ordered Si0.5Sn0.5 in I213, cubic by BLYP => average DOS within approximately ±0.4 eV of the Fermi level 0.386 states/eV per atom
ordered SrSe0.25Te0.75 in Cmmm, orthorhombic by HSE06 hybrid DFT => theoretical Eg 2.50 eV
Cs2GeCl2Br2 in I4/mmm by r2SCAN meta-GGA => orientationally averaged effective hole mass (harmonic average) 0.263 mₑ
thorium dioxide in Fm-3m, cubic, under 12 GPa by SCAN => V/N 13.8 Å³ per atom [experiment: ThO2 (Fm-3m) at ambient pressure: volume 14.63 Å³/atom (diffraction)]